Calculated properties

Na₂O (disodium oxide) in No. 136 | DFT-PBEsol | atomic volume 16 Å3/atom [experiment: Na2O (Fm-3m): volume = 14.25 Å³/atom (diffraction)]
RbCa₂Cl₅ in No. 71, at 1.5 GPa | DFT-r2SCAN | atomic volume 26 Å3/atom
RbLi2Sb in Fm-3m | DFT-HSE06 | atomic volume 25 Å3/atom
NbVRu in No. 8 | DFT-PBEsol | atomic volume 15 Å3/atom
MnGaGe in No. 69 | HSE12s (remark: doubtful) | atomic volume 18 Å3/atom
YAlV2O8 in I-4 | DFT-PBEsol | atomic volume 10 Å3/atom
La₃YIn₂Se₃S₃ in No. 8 | DFT-PBEsol | atomic volume 26 Å3/atom
Ta₆Mn₄CoPd in No. 139 | DFT-PBEsol | atomic volume 14 Å3/atom
ordered In₀.₂₅Ga₀.₅Al₀.₂₅P in No. 156 | GFN1-xTB (tight binding) | atomic volume 23 Å3/atom
ZrTa₂C in No. 65 | DFT-r2SCAN | atomic volume 16 Å3/atom
HfAgNiAl in P63mc | DFT-r2SCAN | atomic volume 16 Å3/atom
NaLiTa2S4 in P-3m1 | PET-MAD-S 1.6 (machine-learned potential) | atomic volume 17 Å3/atom
SiTe₂ (silicon ditelluride) in No. 122, -0.8% uniaxial strain along [001] | DFT (LDA) (remark: doubtful: it relaxed to a cell whose proportions differ from the given one's by over 8%) | atomic volume 31 Å3/atom
Sr₃InO in No. 221, +1% biaxial strain in the (001) plane | BEEF-vdW | atomic volume 29 Å3/atom
ordered MgSnP₁.₅As₀.₅ in No. 5, +2.25% biaxial strain in the (001) plane | DFT-PBEsol | atomic volume 26 Å3/atom
ordered InP₀.₂₅As₀.₅Sb₀.₂₅ in No. 82 | DFT-PBEsol | atomic volume 29 Å3/atom
Mo₂IrRh in No. 123 | HSEsol | atomic volume 14 Å3/atom
SnPtS₄ in No. 74 | r²SCAN+rVV10 | atomic volume 22 Å3/atom
TiFeNiAl in No. 216, +4.5% biaxial strain in the (001) plane | DFT-r2SCAN | atomic volume 13 Å3/atom
ordered Ba₀.₅Ca₁.₅Zn in No. 99 | DFT-PBEsol | atomic volume 31 Å3/atom
ScPt2Si2 in C2/m | AM05 | atomic volume 16 Å3/atom
Sc₃SnC in No. 221 | DFT-r2SCAN | atomic volume 19 Å3/atom
PdNiGeSi in No. 26 | DFT-r2SCAN | atomic volume 14 Å3/atom
ordered NaTa₀.₅Nb₂.₅O₈ in No. 1 | SevenNet-0 (machine-learned potential) | atomic volume 13 Å3/atom